Compound, Symmetry, System, lab value, Functional, Remark, Maximum atom-resolved spin moment [μB]
Ca2FeO3, P-3m1, -, -, DFT-LDA, -, 3.529
NiWO4, P2/c, +2% biaxial strain in the (001) plane, "unstrained NiWO4 (P2/c): ordered moment = 2.25 μB (single crystal, for Ni, single-crystal neutron diffraction)", TASK, not the ground state, 1.727
BaReF6, R-3, -, -, r2SCAN meta-GGA, -, 1.782
rhombohedral LaFeO3, -, -1% uniaxial strain along [0001], "unstrained LaFeO3 (orthorhombic perovskite, Pnma): ordered moment = 4.6 μB (for Fe)", HSE06 hybrid DFT, -, 4.187